compound	space group	system	measured	method	remark	result
Se$_{3}$W	P4/ncc, no. 130	under biaxial strain of -3% in the (001) plane, other dimensions fixed	-	GFN1-xTB (tight binding)	doubtful: it relaxed to a cell whose proportions differ from the given one's by over 8%	hole conductivity effective mass (directional harmonic mean) 1.017 m_0; E$_{strained}$ − E$_{unstrained}$ 29.73 meV/atom; mean biaxial stress (tension positive) -6.467 GPa
argutite (GeO$_{2}$)	-	(110)-plane biaxial strain: +1.5%	unstrained GeO2 (P42/mnm): volume = 9.22 Å³/atom (diffraction)	rigid-ion Morse (force field)	-	mean atomic volume 10 A^3/atom
N$_{6}$Ti$_{5}$Zr	C2/m, no. 12	uniaxial [100] strain of +0.5%	-	MS2	-	theoretical band gap E$_{g}$ 0.0 eV
SnGe6Si	R3m	-1% biaxial strain in the (11-20) plane	-	DFT-PBEsol	-	theoretical band gap E$_{g}$ 0.0 eV
tetragonal O$_{3}$SnSr	-	-	O3SnSr (perovskite, Pnma): static permittivity = 18 (ceramic, 293 K, at 1 MHz)	DFT-PBE	-	static ε$_{r}$ 22
Ag$_{2}$CuIn	I$\bar{4}$m2, no. 119	-	-	DFT-PBEsol	-	density of states within about 0.2 eV of the Fermi energy 0.294 states/eV per atom; average Fermi velocity 12.17 10⁵ m/s
CGe	R$\bar{3}$m, no. 166	-	-	DFT-PBE	-	C13 29.07 GPa; C33 390.8 GPa; C44 94.93 GPa
Y2InN3	I4/mmm	-	-	DFT (LDA)	without LO-TO splitting	highest phonon wavenumber at q = 0 (without LO–TO splitting) 579 cm^-1
Sr2LaNbO6	Pmm2	+1.5% biaxial strain in the (001) plane	-	PET-OMat-S (machine-learned potential)	-	mean atomic volume 18 A^3/atom
Mg$_{2}$N$_{2}$Sr	P4mm, no. 99	uniaxial [100] strain of -1%	-	B3LYP	-	theoretical band gap E$_{g}$ 2.7 eV
Fe$_{2}$GeS$_{2}$Se	Pc, no. 7	uniaxial [001] strain of -0.8%	-	DFT-PBEsol	-	E$_{strained}$ − E$_{unstrained}$ 0.860 meV/atom; longitudinal stress in uniaxial tension (+) or compression (−) -2.446 GPa
In3Al3P3Sb2As	P1	-	-	DFT-r2SCAN	-	theoretical density 4.448 g/cc; ⟨d$_{NN}$⟩ 2.502 Å; lattice parameter along the a axis 7.178 Å; lattice parameter b 7.179 Å; length of lattice vector c 12.82 Å